Computed values

PET-OMat-S (machine-learned potential) gives Zr₂CS MAX phase [P6₃/mmc] (biaxially strained by +1.5% in the (10-10) plane) a volume of 15.8 Å^3/atom. Experiment gives unstrained Zr2CS (P63/mmc) a volume of 15.12 Å³/atom (diffraction).

r2SCAN predicts that CsK₂ScP₂O₈ [P-3m1] (+1.2% [11-20] uniaxial strain) has a volume of 14.8 Å^3/atom. In the lab, unstrained CsK2ScP2O8 (P-3m1) shows a volume of 14.72 Å³/atom (293 K, diffraction).

r2SCAN gives ScIrCu₆ [Fm-3m] a volume of 12.9 Å^3/atom.

SevenNet-0 (machine-learned potential) predicts that NbTaC [P2₁/m] has a volume of 14.2 Å^3/atom.

r2SCAN gives Sr2Cr3As2O2 [I-4m2] (-2% biaxial strain in the (001) plane) a volume of 16.7 Å^3/atom.

PET-OMat-S (machine-learned potential) gives B2 RhAl (+2% [110] uniaxial strain) a volume of 13.6 Å^3/atom.

HSE06 predicts that ScZrZnCd [I4/mmm] has a volume of 20.3 Å^3/atom.

rVV10 predicts that trigonal Se [P3₁21] (+3% [0001] uniaxial strain) has a volume of 26.7 Å^3/atom. Experimentally, unstrained Se (P3121) has a volume of 27.26 Å³/atom (diffraction).

SCAN predicts that BaAgGe [P-6m2] has a volume of 28.6 Å^3/atom.

PBEsol predicts that Na2YBiTe4 [P2/m] has a volume of 31.4 Å^3/atom.

PBEsol predicts that Sc₂IrCu [Fm-3m] (biaxially strained by +2.4% in the (110) plane) has a volume of 16.8 Å^3/atom.

LDA predicts that Zr₃N [P6₃22] has a volume of 17.4 Å^3/atom.